Computed values

Within DFT (PBEsol), a two-dimensional (2D) nanosheet of Ga1 In1 S2 (+3% uniaxial strain in its plane, at right angles to a shortest lattice vector, other dimensions held) (remark: doubtful) is found to have an IP of 6.1 eV.

Within revPBE, In2PAs (P-4m2) (remark: without LO-TO splitting) is found to have a maximum zone-center phonon frequency (no LO-TO splitting) of 276 cm-1.

Within LAK, In4Al4NP7 (Cm) is found to have a reciprocal of the direction-averaged inverse hole effective mass of 0.345 m_e.

Hg1 S3 Zn2 (P3m1, no. 156) (-0.5% biaxial strain in the (0001) plane) was studied in r2SCAN meta-GGA, where its cell volume per atom equals 21 A^3/atom.

B4 Co2 Fe1 Ni1 (Pm, no. 6) (-4.5% biaxial strain in the (100) plane, other dimensions held) was studied in DFT (PBE), where its mean density of states in a window of roughly ±0.2 eV centred on E_F equals 0.259 states/eV per atom, its maximum atom-resolved spin moment equals 0.150 μ_B and its mean in-plane stress σ_∥ (positive = tensile) equals -37.51 GPa.

Ba3 Cd1 F8 (Pm, no. 6) (+2.4% uniaxial strain along [100]) was studied in SevenNet-l3i5 (machine-learned potential), where its cell volume per atom equals 18 A^3/atom.

Within DFT (PBE), Mg2 O6 Ti1 Zr1 (Fm-3m, no. 225) is found to have a formation energy of -2.5 eV atom⁻¹.

rock-salt TiN (Fm-3m) was studied in RPBE, where its cell volume per atom equals 10 A^3/atom. Experiment gives TiN (Fm-3m) a volume of 9.49 Å³/atom (diffraction).

stishovite (SiO₂) was studied in revPBE+D3(BJ), where its computed bandgap energy equals 5.5 eV. Measurements on it find an optical gap of 8.75 eV (single crystal, 290 K, optical absorption threshold).

Mo4 Se5 Te3 (Pm, no. 6) was studied in SevenNet-0+D3(BJ) (machine-learned potential), where its arithmetic mean of the Voigt and Reuss shear moduli equals 16.66 GPa, its Young's modulus E in the Hill approximation equals 45.17 GPa and its VRH Poisson's ratio equals 0.356.

Within DFT (PBE), In2O3 (P6/mmm) is found to have a theoretical density of 5.463 g/cc, an average nearest-neighbor distance ⟨d_NN⟩ of 2.219 Å, an a-axis lattice constant of 5.758 Å, a length of lattice vector c of 2.939 Å and an average nearest-neighbor distance at the 6-coordinate In site of 2.219 Å. Measurements on In2O3 (D5_3, Ia-3) find a density of 7.179 g/cm³.

Within rev-vdW-DF2, PtPdSi (F-43m) (+3% uniaxial strain along [001]) (remark: doubtful) is found to have a mean density of states in a window of roughly ±0.2 eV centred on E_F of 0.356 states/eV per atom, an average electron speed at the Fermi level of 7.868 10⁵ m/s and an energy relative to the unstrained structure of -4.166 meV per atom.

Al2 Cu1 Ir1 (P4/mmm, no. 123) was studied in DFT (PBEsol), where its mean density of states in a window of roughly ±0.2 eV centred on E_F equals 0.266 states/eV per atom, its average electron speed at the Fermi level equals 7.158 10⁵ m/s, its arithmetic mean of the Voigt and Reuss shear moduli equals 82.59 GPa, its Young's modulus E in the Hill approximation equals 215.0 GPa, its C11 equals 266.7 GPa and its C12 equals 134.5 GPa.

Within DFT-LDA, C1 Ge1 Si2 (Cm, no. 8) (+1% uniaxial strain along [010]) is found to have a cell volume per atom of 15 A^3/atom.

O3 Si1 Zn1 (Imm2, no. 44) (started as Cm) was studied in r2SCAN meta-GGA, where its energy difference ΔE with respect to the Imm2 phase equals 0.00 meV per atom.

Within PBE0@PBE, O3 Y2 (P2₁/m, no. 11) is found to have a computed bandgap energy of 5.3 eV. As measured, O3 Y2 (cubic, Ia-3) has a band gap of 5.6 eV.